DFT results

Compound, Symmetry, measured, Method, Cell volume per atom [A^3/atom]
Na6O2(O2), Immm, -, r2SCAN+rVV10, 13.7
TlZr3Se4, P-6m2, -, PBEsol, 22.9
rhombohedral Li-Zn-Al compound Li4ZnAl3, #160, -, r2SCAN, 15.3
monoclinic LiBaLuS3 (lithium barium lutetium sulfide), #12, -, r2SCAN, 23.5
cesium silver bismuth chloride double perovskite, -, "volume 31.43 Å³/atom (293 K, diffraction)", r2SCAN+rVV10, 30.8
orthorhombic NaIr2B2 (sodium iridium boride), #70, -, r2SCAN, 14.3
YRe2GeC, Cmcm, -, r2SCAN, 16.0
orthorhombic La2Mg2BeSi3 (lanthanum magnesium beryllium silicide), #38, -, r2SCAN, 21.2
Au5Cd8, I-43m, -, r2SCAN, 19.2
CsLiWO4, P63, -, HSE06, 20.7
cubic MgOs2Si (magnesium osmium silicide), #225, -, PBEsol, 13.3
monoclinic Na2LiNbSe4 (sodium lithium niobium selenide), #5, -, r2SCAN+rVV10, 23.3
CrVO4-type indium phosphate, #63, volume 11.75 Å³/atom (diffraction), optB86b-vdW, 12.2
monoclinic Ca2ScTaO6 (calcium scandium tantalum oxide), #14, -, r2SCAN, 12.2
ScCo2Be3, P6/mmm, -, PBEsol, 10.8
trigonal ZnSnTeO6, #149, -, HSE06, 11.8
tetragonal Cd2SiS4, #121, -, r2SCAN+rVV10, 24.2
trigonal lutetium oxysulfide (Lu2O2S), #164, -, r2SCAN, 15.4
Zr2NiPt5, P4/mmm, -, r2SCAN, 15.8
tetragonal PaOsPO, #129, -, r2SCAN, 15.1
monoclinic K3CuMo2O8 (potassium copper molybdenum oxide), #5, -, r2SCAN, 16.9
tetragonal Li2ZnSiTe4, #121, -, r2SCAN, 28.9
cubic Mg-Pt-Cd compound Mg2PtCd, #225, -, r2SCAN, 17.5
SeO2, P212121, "SeO2 (P42/mbc): volume 14.75 Å³/atom (286 K, diffraction)", r2SCAN, 15.2